Calculated properties

compound & space group & case & theory & remark & highest phonon wavenumber at q = 0 (without LO–TO splitting) [cm⁻¹] & lab value \\
\hline
AsIn₆P₅ & P3m1 & - & GFN1-xTB (tight binding) & without LO-TO splitting & 352 & - \\
rock-salt InN & Fm3̄m & (001) in-plane biaxial strain of +0.8% & MACE-MPA-0 (machine-learned potential) & without LO-TO splitting & 242 & InN (F-43m): highest zone-centre phonon 457 cm⁻¹ (film, Raman scattering) \\
Ge₅N₈Si & I4̄ & - & PET-OMAD-S+D3(BJ) (machine-learned potential) & without LO-TO splitting & 879 & - \\
AgCdHf₂ & P4mm & (001) in-plane biaxial strain of +1.5% & PET-OMAD-S (machine-learned potential) & without LO-TO splitting & 156 & - \\